Simulation summary

Crystal & Space group & System & Method & Remark & Result & experiment \\
\hline
CaPdSe₂O₆ & C2/c & - & SevenNet-l3i5 (machine-learned potential) & - & heat of formation -1.27 eV/atom & - \\
tetragonal CrLaCl$_2$F$_4$ & I4/mmm & +2% biaxial strain parallel to (001) & HSE06 & - & maximum atom-resolved spin moment 2.602 Bohr magnetons & - \\
cubic HfCa$_6$S$_8$ & Fm$\bar{3}$m & - & WC & - & conduction-band effective mass 0.52 m₀ & - \\
chalcopyrite cadmium germanium arsenide & - & at 1 GPa & evGW@r2SCAN & - & calculated energy band gap 0.59 eV & CdGeAs2 (I-42d) at ambient pressure: band gap = 0.53 eV \\
trigonal Ga$_2$In$_4$N$_3$As$_3$ & P3m1 & +1.5% biaxial strain parallel to (0001) & PET-OMat-S (machine-learned potential) & - & elastic strain energy 3.044 meV/atom; average in-plane stress (tensile positive) 1.560 GPa & - \\
orthorhombic lead zirconate & - & +3% biaxial strain parallel to (001) & optPBE-vdW & - & conduction-band effective mass 0.40 m₀ & - \\
monoclinic PuCs$_2$O$_2$Br$_4$ & C2/m & - & PBEsol & - & calculated density 4.989 g/cm^3; average nearest-neighbor distance 2.584 Å; lattice parameter along the a axis 12.19 Å; b 7.896 Å; lattice constant c 6.080 Å; conventional-cell β 101.5 ° & - \\
Ta3V3N10 & Amm2 & - & r²SCAN & doubtful & conduction-band effective mass 0.86 m₀ & - \\